Simulation summary

## C18Br2F10N2S2 in P2_1/c
HSE06+D3 results
cell volume per atom: 15 Å3/atom
measured: volume 14.10 Å³/atom (110 K, diffraction)

## K5HCl4 in R-3m
PBEsol results
cell volume per atom: 29 Å3/atom

## HfRh6Au2 in Immm
PBEsol results
cell volume per atom: 15 Å3/atom

## AlInSb2 in P-4m2, under 2 GPa pressure
PBEsol results
cell volume per atom: 31 Å3/atom